{"formula": "Ge₃PbSi₂", "sg": "Cm, no. 8", "xc": "PBE+rVV10L", "density of states within about 0.4 eV of the Fermi level [states/eV per atom]": 0.130}
{"formula": "Ga4TeSe2S", "sg": "P3m1", "xc": "PBE+D3(BJ)", "elastic constant C13 [GPa]": 10.73, "elastic constant C33 [GPa]": 37.01, "elastic constant C44 [GPa]": 9.96}
{"formula": "Mn2Mo", "sg": "P63/mmc", "xc": "PET-OMat-S (machine-learned potential)", "elastic constant C44 [GPa]": 82.67, "Poisson's ratio (Hill average)": 0.338, "longitudinal speed of sound in a polycrystal [km/s]": 6.438, "transverse speed of sound in a polycrystal [km/s]": 3.185, "elastic Debye temperature [K]": 460.9}
{"formula": "NiPS₄", "case": "2D form", "xc": "LDA", "lattice constant a [Å]": 6.983, "lattice constant b [Å]": 10.48, "mean distance to the nearest neighbour [Å]": 2.072, "height between the outermost atoms [Å]": 3.350}
{"formula": "TiSiC2", "sg": "Cm", "xc": "GGA-PBE", "shortest distance from Ti to its first shell of neighbours [Å]": 1.982, "longest distance from Ti to its first shell of neighbours [Å]": 2.081}
{"formula": "cubic Mg₂Sn", "case": "under +1.5% shear between [001] and [110]", "xc": "optB88-vdW", "density of states within about 0.2 eV of the Fermi level [states/eV per atom]": 0.078, "energy relative to the unstrained cell [meV/atom]": 0.604, "shear stress [GPa]": 0.480}
{"formula": "Ba₄InScSe₁₀Y₂", "sg": "Cm, no. 8", "xc": "optB88-vdW", "remark": "doubtful: it includes the strain energy of another functional's geometry", "energy of formation [eV/atom]": -2.00}
{"formula": "ordered HgSe₀.₂₅Te₀.₅S₀.₂₅", "sg": "Aem2, no. 39", "xc": "PET-OMAD-S+D3(BJ) (machine-learned potential)", "volume [Å³/atom]": 29.5}
{"formula": "Al₄C₆Hf₃", "sg": "R3̄m, no. 166", "xc": "r²SCAN", "calculated band gap [eV]": 0.00}
{"formula": "K₂O₃PbSn", "sg": "C2, no. 5", "case": "+1% biaxial strain parallel to (001)", "xc": "GGA-PBEsol", "lattice constant a [Å]": 11.86, "lattice constant b [Å]": 8.438, "lattice constant c [Å]": 8.370, "density [g/cm³]": 5.060, "mean distance to the nearest neighbour [Å]": 2.299, "shortest distance from K to its first shell of neighbours [Å]": 2.793}
{"formula": "cubic Cr₂CuO₄", "xc": "GGA-PBEsol", "volume [Å³/atom]": 10.0, "measured": "Cr2CuO4 (I41/amd): volume 10.10 Å³/atom (293 K, diffraction)"}
{"formula": "BiCrPbSe₆Sr", "sg": "F4̄3m, no. 216", "xc": "r²SCAN", "net moment [μB/atom]": 0.30}
{"formula": "O₅TiW", "sg": "Amm2, no. 38", "xc": "r2SCAN+rVV10", "remark": "doubtful: it includes the strain energy of another functional's geometry", "energy of formation [eV/atom]": -2.63}
{"formula": "ordered GaTe₀.₇₅Se₀.₂₅", "sg": "P6̄m2, no. 187", "xc": "r2SCAN+D3(BJ)", "hole mass (harmonic mean over directions) [m_e]": 0.186, "energy relative to the P3m1 order [meV/atom]": -0.044}
{"formula": "CSnZr₂ MAX phase", "sg": "P6₃/mmc, no. 194", "xc": "r²SCAN", "bulk modulus [GPa]": 137}
{"formula": "GaGeInO₄", "sg": "R3m, no. 160", "xc": "GGA-PBEsol", "remark": "doubtful: the cell is unstable against strain in DFT", "elastic constant C11 [GPa]": 157.2, "elastic constant C12 [GPa]": 87.96, "elastic constant C13 [GPa]": 71.26, "elastic constant C33 [GPa]": 111.8, "elastic constant C44 [GPa]": -69.56}
{"formula": "O₂Sn", "sg": "P3₂21, no. 154", "xc": "GGA-PBEsol", "density [g/cm³]": 5.071, "mean distance to the nearest neighbour [Å]": 1.957, "lattice constant a [Å]": 5.228, "lattice constant c [Å]": 6.256, "mean distance from the Sn site to its 4 nearest neighbours [Å]": 1.963, "measured": "O2Sn (P42/mnm): density 6.95 g/cm³ (298 K)"}
{"formula": "wurtzite OZn", "xc": "GGA-PBE", "volume [Å³/atom]": 12.4, "measured": "volume 11.90 Å³/atom (298 K, diffraction)"}
{"formula": "ordered In₀.₇₅Al₀.₂₅N", "sg": "Pmm2, no. 25", "xc": "GGA-PBE", "density [g/cm³]": 6.093, "mean distance to the nearest neighbour [Å]": 2.044, "lattice constant a [Å]": 3.437, "lattice constant b [Å]": 6.941, "lattice constant c [Å]": 4.884, "mean distance from the N site to its 4 nearest neighbours [Å]": 2.120}
{"formula": "Na2TaNbO6", "sg": "Pmm2", "case": "at 3 GPa", "xc": "WC", "calculated smallest direct gap [eV]": 2.135}
{"formula": "ScAsSe2Te", "case": "sheet, on the lattice of ScSbSe2Te", "xc": "r²SCAN", "remark": "doubtful", "electron affinity [eV]": 5.56}
{"formula": "beta-BiI", "sg": "C2/m", "case": "-0.5% biaxial strain in the (100) plane", "xc": "optB88-vdW", "volume [Å³/atom]": 41.2, "measured": "unstrained BiI (C2/m): volume 39.78 Å³/atom (diffraction)"}
{"formula": "C₆Ta₅Ti", "sg": "P3̄m1, no. 164", "xc": "r²SCAN", "volume [Å³/atom]": 11.0}
{"formula": "chalcopyrite CuGaSe₂", "case": "+0.8% biaxial strain parallel to (001)", "xc": "PET-OMAD-S (machine-learned potential)", "remark": "without LO-TO splitting", "top optical phonon [cm-1]": 236, "measured": "unstrained CuGaSe2 (chalcopyrite, I-42d): highest zone-centre phonon 273 cm⁻¹ (single crystal, E mode, Raman)"}
{"formula": "BrHg", "sg": "I4/mmm, no. 139", "xc": "rev-vdW-DF2", "volume [Å³/atom]": 30.6, "measured": "volume 30.00 Å³/atom (diffraction)"}
{"formula": "AlGaInP₃", "sg": "Cm, no. 8", "xc": "GW (G0W0@PBE)", "calculated band gap [eV]": 2.19}
{"formula": "ordered Cd₀.₂₅Zn₀.₇₅O", "sg": "Amm2, no. 38", "xc": "SevenNet-l3i5 (machine-learned potential)", "bulk modulus [GPa]": 108}
{"formula": "MnTe", "sg": "Fm3̄m, no. 225", "xc": "revTPSS", "remark": "not the ground state", "spin polarisation near the Fermi level [%]": -3.61, "largest spin moment on one atom [μB]": 4.198, "measured": "MnTe (NiAs type, P63/mmc): ordered moment 5 μB (for Mn)"}
{"formula": "B1 MgO", "case": "+1.2% biaxial strain parallel to (001)", "xc": "GGA-PBE", "lowest optical phonon at the zone centre (negative if imaginary) [cm⁻¹]": 335.2, "mean electronic relative permittivity": 3.186, "long-wavelength refractive index (mean over directions)": 1.785, "birefringence (extraordinary less ordinary index)": -0.014, "measured": "unstrained MgO (Fm-3m): refractive index 1.74 (mean index); unstrained MgO (rocksalt, Fm-3m): electronic permittivity 2.95 (single crystal, 295 K, infrared reflectance)"}
{"formula": "theta-Al₂O₃", "case": "-1.6% strain applied along the [010] axis", "xc": "BLYP+D3(BJ)", "hole mass (harmonic mean over directions) [m_e]": 3.485}
{"formula": "HfTiO4", "sg": "P-421m", "xc": "GGA-PBE", "remark": "doubtful", "mean electron mass [m_e]": 3.47}
{"formula": "ordered Ge₀.₂₅Si₀.₇₅O₂", "sg": "C2/m, no. 12", "xc": "revTPSS", "energy of formation [eV/atom]": -2.47}